NiAl in R-3m | DFT-PBE | atomic volume 13 Å³ per atom [measured: NiAl (Pm-3m): volume = 11.96 Å³/atom (diffraction)]
SrCa6Pb in P4/mmm | DFT-PBEsol (remark: doubtful: the k-mesh, or the interpolation on it, may be too coarse) | density of electronic states g(E) within roughly 0.2 eV on either side of the Fermi level 0.868 states/eV per atom
ordered Sn0.5GeSi1.5N4 in C2 | rSCAN | atomic volume 11 Å³ per atom
InAl2As3 in P3m1 | rVV10 | theoretical density 4.676 g/cm^3 | average distance from each atom to its closest neighbor 2.698 angstrom | unit-cell parameter a 3.885 angstrom | length of lattice vector c 10.70 angstrom | mean first-shell distance at the As site 3.248 angstrom
W3Ge2Si4 in Cm | DFT-r2SCAN | atomic volume 14 Å³ per atom
h-BN in P63/mmc | rev-vdW-DF2 | G_Hill 92.93 GPa | E_Hill 227.8 GPa | energy relative to the R3m phase 2.44 meV atom⁻¹ [measured: Young's modulus = 85.5 GPa (hexagonal, ceramic, 298 K, hot-pressed, parallel to pressing direction); BN (cubic, F-43m): shear modulus = 409 GPa (isotropic average)]
AuGaBi2 in P3m1 | DFT-PBEsol (remark: doubtful: it includes the strain energy of another functional's geometry) | E_form 0.3 eV per atom
CSi3O8 in P3m1 | DFT-PBE (remark: doubtful) | hole effective mass mh* harmonically averaged over directions 1.429 mₑ